Calculated properties

Measurements on BiFeO3 (perovskite) find a saturation moment per atom of 0.01 μB (in a saturating field, 5 K, weak ferromagnetism of canted antiferromagnet, epitaxial film, SQUID magnetometry). At the r2SCAN meta-GGA level, BiFeO3 in R3m shows a net spin moment of 0.87 μB/atom.
As measured, unstrained CoFe (Pm-3m) has a saturation moment per atom of 2.4 μB (nearly complete atomic order). According to GGA-PBE, α′-CoFe (-3% uniaxial strain along [110], other dimensions held) has a net spin moment of 2.23 μB/atom.
According to GGA-PBE, FeCoB2 in Amm2, #38 (-1% uniaxial strain along [100]) has a net spin moment of 0.22 μB/atom.
According to PBE+U, MgV3Mn4O12 in R-3, #148 has a net spin moment of 1.05 μB/atom.
At the PW91 level, Ba2MgIrO6 in Fm-3m, #225 shows a net spin moment of 0.27 μB/atom.
According to r2SCAN meta-GGA, NbNi4Sn in F-43m, #216 has a net spin moment of 0.19 μB/atom.
At the PBE+U level, Mg2NiAlO5 in Ima2, #46 shows a net spin moment of 0.11 μB/atom.
According to DFT-LDA, Ti2CrS2Se4 in P3m1, #156 has a net spin moment of 0.24 μB/atom.
According to DFT-LDA, D03 Fe3Ni (at 9 GPa) has a net spin moment of 2.04 μB/atom.
According to r2SCAN meta-GGA, CdMg2CoO4 in Pm, #6 has a net spin moment of 0.38 μB/atom.
At the GGA-PBE level, MnVN2 in R-3m, #166 (-3% uniaxial strain along [11-20], other dimensions held) shows a net spin moment of 0.78 μB/atom.
At the GGA-PBEsol level, NiCdTi2O6 in R3, #146 (on the lattice of NiZnTi2O6) shows a net spin moment of 0.20 μB/atom.
At the GGA-PBE level, VSiC2 in P3m1, #156 (spins alternating (0001) planes) shows a net spin moment of 0.00 μB/atom.
In experiments on unstrained Fe3Si (Fm-3m), the saturation moment per atom is 1.2 μB (saturation magnetization). At the GGA-PBE level, triiron silicide (Fe3Si) in Pm-3m, #221 (on the lattice of Fe3Ge) shows a net spin moment of 1.59 μB/atom.
According to DFT-LDA, TiGaO3 in R3c has a net spin moment of 0.20 μB/atom.
According to GGA-PBE, KFe2Sb2 in I4/mmm has a net spin moment of 0.84 μB/atom.
Experiment gives unstrained LiFePO4 (orthorhombic olivine, Pnma) a saturation moment per atom of 0.6286 μB (single crystal, in a saturating field, 5 K, pulsed-field magnetization). At the revPBE level, olivine lithium ferrophosphate (+1.6% biaxial strain in the (100) plane) (remark: not the ground state) shows a net spin moment of 0.57 μB/atom.
At the r2SCAN meta-GGA level, ordered CoGe0.4Si0.6 in P4/mmm, #123 (at 2 GPa) shows a net spin moment of 0.39 μB/atom.
Experimentally, unstrained SrRuO3 (perovskite) has a saturation moment per atom of 0.32 μB (approximate, ground state). At the vdW-DF-cx level, SRO (SrRuO3) in I4/mcm, #140 (+2.4% biaxial strain in the (001) plane, other dimensions held) shows a net spin moment of 0.33 μB/atom.
At the rSCAN level, Ti2TaVO8 in Pmm2 shows a net spin moment of 0.16 μB/atom.
At the GGA-PBEsol level, CaCoNiSb2 in I-4m2, #119 shows a net spin moment of 0.13 μB/atom.
According to GGA-PBE, Ir5CoSi2Ge in Pm has a net spin moment of 0.17 μB/atom.
According to DFT-LDA, Ru3Co in Pmm2 (on the lattice of Ru3Pt) has a net spin moment of 0.09 μB/atom.
According to RPBE+D3, CdCuO2 in P3m1, #156 (+0.8% uniaxial strain along [0001]) has a net spin moment of 0.17 μB/atom.
According to r2SCAN+rVV10, MnNbI6 in P-31m, #162 has a net spin moment of 0.50 μB/atom.
At the GGA-PBE level, a sheet of CrSBr (-1.2% uniaxial strain in its plane, at right angles to a shortest lattice vector) shows a net spin moment of 1.00 μB/atom.
According to GGA-PBEsol, BiVAl2O6 in R3 has a net spin moment of 0.20 μB/atom.
According to GGA-PBE, RuCo7 in Cmm2 (remark: doubtful) has a net spin moment of 1.41 μB/atom.
According to rev-vdW-DF2, FeNiSSe in Pmm2 (+2% biaxial strain in the (001) plane, other dimensions held) has a net spin moment of 0.00 μB/atom.
According to GGA-PBEsol, CrTiCN in P4/mmm (remark: not the ground state) has a net spin moment of 0.49 μB/atom.
According to AM05, TiZrCrN3 in I4mm has a net spin moment of 0.39 μB/atom.
According to GGA-PBE, MnFeNi in I4mm has a net spin moment of 0.00 μB/atom.